Crystal  Symmetry  Case  Theory  Remark  Result  expt.
ordered NaTa0.5Nb0.5O3  P4/mmm, tetragonal  -  MACE-MPA-0+D3(BJ) (machine-learned potential)  -  enthalpy of formation -2.71 eV per atom  -
Ni3Ag3Sn2  Pmm2  -  SevenNet-0 (machine-learned potential)  -  lowest zone-center optical phonon frequency (negative if imaginary) 42.46 1/cm  -
wurtzite MgTe  P63mc  +2% biaxial strain in the (0001) plane  GW (G₀W₀@PBE)  -  calculated energy band gap 3.31 eV  unstrained MgTe (β, wurtzite, P63mc): band gap 3.49 eV (direct)
ordered W0.5Mo0.5O3  P21, monoclinic  under uniaxial strain of +1.5% in the [100] direction  HSE06@PBE  doubtful: the cells may differ in a second way, such as a distortion that only some of them made, so their differences needn't come from the stated change  calculated energy band gap 3.03 eV  -
MgPbGe2N4  Cm, monoclinic  -  MACE-MPA-0 (machine-learned potential)  -  V/N 14.2 Å^3/atom  -
Si7C  P3m1  -1.6% uniaxial strain along [11-20]  PBE  -  mean transverse strain ε_trans 0.358 %  -
Bi3N5  Imm2, orthorhombic  -  PET-OMat-S (machine-learned potential)  -  V/N 15.6 Å^3/atom  -
IrCoGe2  P21, monoclinic  -  PBE  -  V/N 14.3 Å^3/atom  -
NaCl-type tin selenide  -  under uniaxial strain of -1.5% in the [001] direction  PBE  without LO-TO splitting  highest-frequency Γ mode without LO–TO splitting 31 1/cm  -
argutite (germanium dioxide)  -  -  HSE06+D3(BJ)  -  calculated energy band gap 3.54 eV  band gap 4.6 eV (rutile, single crystal, spectroscopic ellipsometry)
perovskite-type rubidium niobate  Amm2, orthorhombic  -  HSEsol  -  calculated energy band gap 3.49 eV  -
TiSnS4  P-3m1  +2.4% biaxial strain in the (0001) plane  PBEsol0  doubtful: the step to a band edge, which was taken from another method's bands, may not hold here  calculated energy band gap 1.61 eV  -
tetragonal rutile vanadium dioxide  -  -  PBEsol  -  elastic tensor component C13 164.8 GPa; elastic tensor component C33 435.4 GPa; elastic tensor component C44 134.4 GPa; maximum site-projected spin moment 1.012 Bohr magnetons; Voigt-Reuss-Hill Poisson ratio ν_VRH 0.293  -
Fe2PtNi5  Pmm2, orthorhombic  under uniaxial strain of +1% in the [001] direction  PBEsol  -  V/N 11.3 Å^3/atom  -
KBiSn2O6  Fm-3m, cubic  -  LAK  doubtful  hole effective mass (harmonic mean over directions) 1.321 m0  -
Pb3ZrTi2O9  Cmmm, orthorhombic  P = 6 GPa  r²SCAN  -  V/N 12.6 Å^3/atom  -
CsVBr3  P63/mmc, hexagonal  under biaxial strain of +4.5% in the (10-10) plane  LDA  not the ground state  magnetic moment 0.60 Bohr magnetons per atom  -
yttrium orthoaluminate  Imma, orthorhombic  under biaxial strain of -1% in the (001) plane  LDA  -  hole effective mass (harmonic mean over directions) 0.961 m0  -
V  Im-3m  -  PBEsol  -  elastic tensor component C44 21.56 GPa; Voigt-Reuss-Hill Poisson ratio ν_VRH 0.416; polycrystalline longitudinal sound velocity 6.127 km s⁻¹; v_t (polycrystal) 2.325 km s⁻¹; Debye temperature derived from elastic moduli 334.4 K  C44 43 GPa (bcc, single crystal, 300 K, adiabatic), Poisson's ratio 0.36 (bcc), longitudinal speed of sound 6.02 km/s, transverse speed of sound 2.87 km/s (cubic, 0 K), Debye temperature 390 K (bcc, mean value)
CdPb3O4  -  two-dimensional crystal, isotropic in-plane strain of +2.4%  PBEsol  -  calculated energy band gap 1.55 eV  -
HfSnO4  Cmmm  +1% biaxial strain in the (001) plane  LDA  -  static dielectric constant ε_0 17.5  -
LiAgGa2S4  I-42m, tetragonal  -  PBEsol  -  cell parameter a 5.242 Å; lattice parameter c 11.73 Å; crystallographic density D_x 3.942 g/cm3; average nearest-neighbour interatomic distance 2.329 Å; shortest Ga nearest-neighbour distance 2.293 Å; maximum first-shell Ga–neighbour separation r_max 2.293 Å  -
RbCrSi3O8  P-1, triclinic  -  PBE+U  -  magnetic moment 0.23 Bohr magnetons per atom  -
MoSe2  -  sheet  PBEsol  without LO-TO splitting  highest-frequency Γ mode without LO–TO splitting 356 1/cm  -